First-principles data

At the r2SCAN+rVV10 level, Ba2HgAs2 (Ibam) shows a density ρ of 6.36 g cm⁻³, an energy relative to the most stable decomposition products of 52 meV atom⁻¹ and an E_coh of 3.30 eV atom⁻¹. According to PBEsol, quasi-harmonic to first order, MgTi3N4 (R-3m) has an average linear thermal expansion coefficient at 300 K (PBEsol) of 8.6 10⁻⁶/K, an average α_L (PBEsol, 300–1000 K) of 10.5 10⁻⁶/K and a GGA-PBEsol mean Grüneisen coefficient at 300 K of 1.95. At the PBEsol, harmonic level, NaWO3 (Pm-3m) shows a lowest non-acoustic phonon frequency at Γ using the PBEsol functional (negative values denote imaginary modes) of 112 cm-1, a highest Γ-point phonon frequency without LO-TO splitting (PBEsol) of 676 cm-1, a minimum phonon wavenumber over wave vectors that double the unit cell (DFT-PBEsol, negative when imaginary) of -57 cm-1, a most negative phonon frequency (PBEsol, 0 if no imaginary modes) of -57 cm-1, a highest phonon frequency calculated with PBEsol of 894 cm-1 and an octahedral tilt mode frequency (PBEsol, negative if imaginary) of -33 cm-1. According to r2SCAN+rVV10, Rb2Cr2O7 (C2/c) has a mean atomic volume of 17.0 Å³ per atom. Experimentally, Rb2Cr2O7 (C2/c) has a volume of 17.69 Å³/atom (diffraction). At the hybrid DFT (HSE06) level, GaSe (C2/m) shows a calculated smallest direct gap of 2.55 eV. In the lab, GaSe (phase not stated) shows a smallest direct gap of 2.11 eV (77 K, at zone centre, electroreflectance). According to DFT (r2SCAN), KBF4 (P-421c) has a density ρ of 2.43 g cm⁻³, an energy relative to the most stable decomposition products of 19 meV atom⁻¹ and an E_coh of 4.99 eV atom⁻¹. In the lab, KBF4 (avogadrite, Pnma) shows a density of 2.5 g/cm³. At the DFT (r2SCAN) level, BaTi4S8 (R-3m) shows a mean atomic volume of 24.1 Å³ per atom. At the hybrid DFT (HSE06) level, Li2Th(CN2)3 (P6322) shows a calculated smallest direct gap of 5.00 eV. At the r2SCAN+rVV10 level, SbOBr (P21) shows a total magnetic moment per atom of 0.00 μB per atom. According to DFT (PBEsol), La2MgBe2Si4 (Cmmm) has a mean atomic volume of 20.2 Å³ per atom. According to DFT (r2SCAN), AcAl2H (P3m1) has a formation energy of -0.47 eV atom⁻¹. According to DFT (r2SCAN), Sr2GaSbO6 (I4/m) has an electron effective mass of 0.30 mₑ.